Calculated properties

Q: What does GGA-PBEsol give for Si3CGe2 [P3m1]?
A: The density of states within about 0.4 eV of the Fermi level is 0.142 states/eV per atom.

Task: estimate the PBE+D3(BJ) result for a sheet of NiPS3 [C2/m] (2 layers) (remark: not the ground state).
Answer: mean distance to the nearest neighbour 2.126 Å, height between the outermost atoms 9.240 Å and mean spacing of the layers 6.192 Å

Task: estimate the GGA-PBEsol result for a Co_Cu center in delafossite CuInO2 (1 out of 7).
Answer: calculated gap between filled and empty levels 0.000 eV

Task: estimate the GGA-PBEsol result for ScGaYAlN4 [Pm].
Answer: transverse speed of sound in a polycrystal 2.989 km/s and elastic Debye temperature 425.6 K

Task: estimate the HSE06@PBE result for YAl3N4 [P3m1].
Answer: calculated widest gap near the Fermi level 3.427 eV and calculated gap between filled and empty levels 3.427 eV

Q: What does HSE06@PBE give for the (010) surface of GaAlSe3 [Cm] (5.7 Å film)?
A: The ionization energy is 5.97 eV.

Task: estimate the RPBE result for Si2CGe [Pmn21].
Answer: density of states within about 0.4 eV of the Fermi level 0.130 states/eV per atom

Q: What does PBE+D3(BJ) give for a Cl_Se center in ordered WS1.5Se0.5 [P-6m2] (x_Cl = 16.7%)?
A: The lattice constant a is 3.173 Å, the lattice constant c is 24.60 Å, the mean distance from the doped site to its 3 nearest neighbours is 2.501 Å and the change in volume per atom is -0.702 %.

Task: estimate the DFT-LDA result for anatase TiO2(110) surface (slab thickness = 4.0 Å).
Answer: ionization energy 6.30 eV
In experiments on TiO2 (anatase, I41/amd), the ionisation energy is 7.3 eV (valence band maximum relative to vacuum).

Task: estimate the DFT-LDA result for an O_P center (next to 2 Al and 2 Ga) in AlGa2P2As [Imm2] (1 out of 10) (remark: doubtful).
Answer: net spin moment of the cell 0.332 μB and largest spin moment on one atom 0.081 μB

Task: estimate the DFT-LDA result for Cu substituting for Ni (4-fold site) in Ni3S4 [I41/amd] (1 in 12).
Answer: density of states within about 0.4 eV of the Fermi level 0.627 states/eV per atom

Q: What does PET-OMat-S (machine-learned potential) give for ordered ZnS0.8Te0.2 [I-4m2]?
A: The elastic constant C44 is 38.14 GPa.

Q: What does PET-OMat-S (machine-learned potential) give for the (100) surface of PdNi3 [Pmmn] (6.2 Å film)?
A: The surface energy is 1.71 J/m².

Task: estimate the GGA-PBE result for β-Mn2V2O7(110) surface (slab thickness = 10.2 Å).
Answer: ionization energy 5.59 eV
Experiment gives Mn2V2O7 (phase not stated) an ionisation energy of 5.5 eV (n-type film, UPS).

Task: estimate the GGA-PBE result for W substituting for Ta in Ta4BC [P4/mcc] (1 in 16) (remark: doubtful: the cells may differ in a second way, such as a distortion that only some of them made, so their differences needn't come from the stated change).
Answer: density of states within about 0.4 eV of the Fermi level 0.435 states/eV per atom

Q: What does r²SCAN give for the (10-10) surface of alpha-Zr [P63/mmc] (11.0 Å film)?
A: The work function is 3.83 eV.
In experiments on Zr (P63/mmc), the work function is 4.05 eV (photoelectric measurement).

Q: What does rev-vdW-DF2 give for a Fe_Pt center (site 2 of 3) in Pt3SeS5 [P3m1] (x_Fe = 16.7%)?
A: The density of states within about 0.4 eV of the Fermi level is 0.300 states/eV per atom, the spin polarisation near the Fermi level is -47.18 %, the net spin moment of the cell is 1.434 μB and the largest spin moment on one atom is 1.418 μB.

Task: estimate the PET-OMAD-S (machine-learned potential) result for ordered Sc0.6In0.4N [C2/m].
Answer: bulk modulus 187 GPa

Q: What does vdW-DF2 give for ordered W0.25Mo0.75Te2 [Pm]?
A: The density of states within about 0.4 eV of the Fermi level is 0.339 states/eV per atom.

Q: What does PBE+D3(BJ) give for NbMoSe3Te [P3m1]?
A: The volume is 21.4 Å³ per atom.

Task: estimate the GGA-PBE result for AuCu2Sn [Amm2].
Answer: lattice constant a 4.352 Å, lattice constant b 5.948 Å and lattice constant c 10.24 Å

Task: estimate the r²SCAN result for PbSO3(010) surface [P21/m] (slab thickness = 8.0 Å).
Answer: surface energy 0.49 J/m²

Task: estimate the GGA-PBE result for ordered Hf0.25Ti0.75N(110) surface [P4/mmm] (slab thickness = 4.3 Å).
Answer: surface energy 1.32 J/m²

Q: What does GGA-PBEsol give for KRbHfCl6 [F-43m] (remark: doubtful)?
A: The electron effective mass is 1.35 electron masses.